Computed values

Formula & Symmetry & System & Functional & Remark & Result & experiment \\
\hline
HfTi$_{4}$Mn & C2/m, no. 12 & -1.2% biaxial strain in the (001) plane & GGA-PBEsol & without LO-TO splitting & top optical phonon 293 cm-1 & - \\
ordered Mg$_{0.75}$Zn$_{0.25}$O & P$\bar{6}$m2, no. 187 & +1.5% biaxial strain in the (0001) plane, other dimensions held & PBEsol+D3(BJ) & - & calculated smallest direct gap 2.622 eV & - \\
ZnO & P3m1, no. 156 & - & QSGW & - & calculated smallest direct gap 3.842 eV & ZnO (wurtzite, P63mc): band gap = 3.35 eV (300 K, direct) \\
face-centered cubic Pd & - & - & SG4 & - & volume 15 Å³/atom & volume = 14.75 Å³/atom (diffraction) \\
LaCuAl & P$\bar{6}$2m, no. 189 & - & GGA-PBEsol & - & density of states within about 0.2 eV of the Fermi level 0.574 states/eV per atom; shear modulus (Hill average) 33.08 GPa; Young's modulus (Hill average) 86.26 GPa; elastic constant C11 100.0 GPa; elastic constant C12 42.20 GPa; elastic constant C13 68.57 GPa & - \\
BaRuAs & P4/nmm, no. 129 & - & MACE-MPA-0 (machine-learned potential) & - & bulk modulus 29 GPa & - \\
ordered Ag$_{2}$GeS$_{2}$Te$_{0.5}$Se$_{0.5}$ & Cm, no. 8 & - & evGW0@r2SCAN & - & calculated band gap 1.5 eV & - \\
CuGa3P2Te2 & P-4m2 & on the lattice of CuGa3P2Se2 & HSE & - & calculated band gap 1.0 eV & - \\
BaPbC$_{4}$N$_{4}$S$_{4}$ & C2, no. 5 & - & HSE & - & calculated smallest direct gap 3.967 eV & - \\
Pd3Cd2 & I4/mmm & - & optB88-vdW & doubtful: it includes the strain energy of another functional's geometry & energy of formation -0.3 eV/atom & - \\
Ta$_{2}$P & P$\bar{6}$2m, no. 189 & - & GGA-PBEsol & - & volume 15 Å³/atom & - \\
LiLa$_{2}$CuO$_{2}$Se$_{2}$ & P$\bar{4}$m2, no. 115 & - & rMS-RPBEl & - & calculated band gap 2.1 eV & - \\
MgZr$_{2}$Au$_{3}$ & P4/mmm, no. 123 & - & GGA-PBEsol & - & resistivity from phonons at 300 K (in the basal plane) 16.70 μΩ cm; resistivity from phonons at 300 K (along c) 31.33 μΩ cm; electron-phonon coupling constant λ 0.649; electrons' mean free path at 300 K 5.171 nm & - \\
Hf$_{2}$ZrS$_{2}$Te$_{4}$ & C2/m, no. 12 & - & r²SCAN & - & density of states within about 0.4 eV of the Fermi level 0.177 states/eV per atom & - \\
W3NbC2N2 & Pmm2 & - & GGA-PBEsol & without LO-TO splitting & top optical phonon 691 cm-1 & - \\
Mg$_{2}$Cd$_{2}$BeTe$_{5}$ & R3m, no. 160 & - & GGA-PBEsol & without LO-TO splitting & top optical phonon 465 cm-1 & - \\
K4Ca2Cd2BiSb3 & Fmm2 & - & GGA-PBEsol & - & mean electron mass 0.09 m_e & - \\
Y$_{2}$LuAlS$_{6}$ & R3, no. 146 & on the lattice of Y2ScAlS6 & r²SCAN & - & mean distance to the nearest neighbour 2.492 Å; mean distance from the Lu site to its 6 nearest neighbours 2.639 Å & - \\
Cu$_{3}$Al & R$\bar{3}$m, no. 166 & - & HSE12s & doubtful & density of states within about 0.2 eV of the Fermi level 0.174 states/eV per atom; mean Fermi velocity 11.23 10⁵ m/s & - \\
Ag2Sc4BiAsSe4 & C222 & - & r2SCAN+rVV10+SOC & - & volume 29 Å³/atom & - \\
AgAu$_{3}$Sn & Cm, no. 8 & - & r2SCAN+rVV10 & - & density of states within about 0.4 eV of the Fermi level 0.291 states/eV per atom & - \\
ordered Ga$_{0.6}$Al$_{0.4}$P$_{0.4}$Sb$_{0.6}$ & R3m, no. 160 & - & MACE-MPA-0 (machine-learned potential) & - & shear modulus (Hill average) 28.70 GPa; Young's modulus (Hill average) 74.59 GPa; elastic constant C11 104.2 GPa; elastic constant C12 42.24 GPa; elastic constant C13 35.80 GPa; elastic constant C33 121.6 GPa & - \\
Hg$_{3}$NBr$_{3}$ & Pm, no. 6 & on the lattice of Hg3NI3 & HSE & - & mean distance to the nearest neighbour 2.371 Å & - \\
NaYSeTe & R3m & on the lattice of NaBiSeTe & HSE & - & calculated smallest direct gap 3.179 eV & - \\